Calculated properties

Rb2Au3Ga2 intermetallic (P21/c) by r2SCAN => V/N 29.2 Å³ per atom
MoAlGe (molybdenum aluminum germanide) (P3212), (11-22) face by r2SCAN => workfunction 4.55 eV
CaAgF4 (I4/mcm) by HSE06 => calculated electronic band gap 3.20 eV
RuIn3Al8Sb12 (ruthenium indium aluminum antimonide) (P1) by HSE06 => calculated electronic band gap 0.62 eV
Hf2Ni (I4/mcm) by r2SCAN => V/N 17.7 Å³ per atom; vs measured: volume 17.95 Å³/atom (diffraction)
La3AgSnS7 (lanthanum silver tin sulfide) (P63), (10-10) face by r2SCAN+rVV10 (remark: about 0.7 eV less on a face of like energy) => E_vac − E_CBM (semilocal DFT) 3.61 eV, semi-local DFT ionization potential (IP) 5.99 eV
ThTe (Pm-3m) by r2SCAN+rVV10 => magnetic moment 0.00 Bohr magnetons per atom
SmGa2 (P6/mmm) by PBEsol => shear modulus 61 GPa, Young's modulus 147 GPa
ErMnSi (erbium manganese silicide) (Pnma) by r2SCAN (remark: 4f moments left out) => magnetic moment 0.00 Bohr magnetons per atom
ScPt2In2 intermetallic (Pmmn) by r2SCAN+rVV10 (remark: 26% if the elements aren't told apart) => surface area fraction of the dominant form on the equilibrium crystal shape 20 %
Co2Ni5 intermetallic (C2/c), (31-2) face by r2SCAN => surface energy σ 2.30 J m⁻²
BeZnSi2As4 (I-4) by r2SCAN => crystal density 4.42 g cm⁻³, energy relative to competing phases 9 meV/atom, E_coh 3.53 eV/atom
BaSb2O6 (P-31m), ion: Cu, by: interstitial, directions: 1 by r2SCAN (on a learned potential's structures, which DFT didn't relax again where its forces were small, with any size correction from that potential's own relaxations) => lowest energy barrier for long-range migration of interstitial Cu 0.598 eV
C6H4N2S4 (P21/c) by r2SCAN+rVV10 => V/N 13.4 Å³ per atom; vs measured: volume 14.06 Å³/atom (291 K, diffraction)
ScZrAu4 intermetallic (P4/mmm) by r2SCAN => ΔH_f -0.76 eV/atom
EuC2 (europium carbide) (I4/mmm) by r2SCAN => relative area of the {001} form in the equilibrium morphology 26.6 %
AgZn2O4B (P21/c) by derived from HSE06, and from the study of self-trapping (r2SCAN+rVV10, with the carrier's self-interaction removed), with any spin-orbit correction => calculated bandgap with any SOC correction, minus the depth of the hole polaron level 0.82 eV
CuLaOSe (P4/nmm) by HSE06 => calculated min. direct gap 2.72 eV, calculated fundamental gap including spin–orbit effects 2.63 eV; vs measured: band gap 2.8 eV (direct)
SrB6 (strontium boride) (Pm-3m) by r2SCAN => crystal density 3.44 g cm⁻³, energy relative to competing phases -254 meV/atom, E_coh 6.09 eV/atom, total density of states (TDOS) at E_F 0.01 per eV per atom; vs measured: density 3.39 g/cm³
Al10Ge2O19 (Cmc21) by r2SCAN => DOS effective mass of electrons m_de 0.74 mₑ, density of states effective mass of holes m_dh 8.40 mₑ, smallest splitting between the lowest and next conduction bands near the conduction band minimum 1.12 eV, electron effective mass in the lightest direction 0.54 mₑ, largest principal value of the conduction-band effective mass tensor 2.09 mₑ, splitting between the spin-up and spin-down conduction band minima 0.00 eV
Zn35CrO36 (zinc chromium oxide) (P3m1) by r2SCAN => magnetic moment 0.04 Bohr magnetons per atom
CuScSnS3 (copper scandium tin sulfide) (Cmc21), (130) face by r2SCAN => surface energy σ 0.39 J m⁻²
Sr2CuF6 (Cmce) by r2SCAN+rVV10 (remark: the magnetic order is undecided) => largest site-resolved magnetic moment 0.76 Bohr magnetons, μ_0M 0.09 T, energy gain of the FM state over the most stable alternative spin configuration 0.0 meV per magnetic atom
La3DyC8 (lanthanum dysprosium carbide) (P4/mmm), (110) face by r2SCAN => ΔE_ads of undissociated N2 at the r²SCAN level -0.34 eV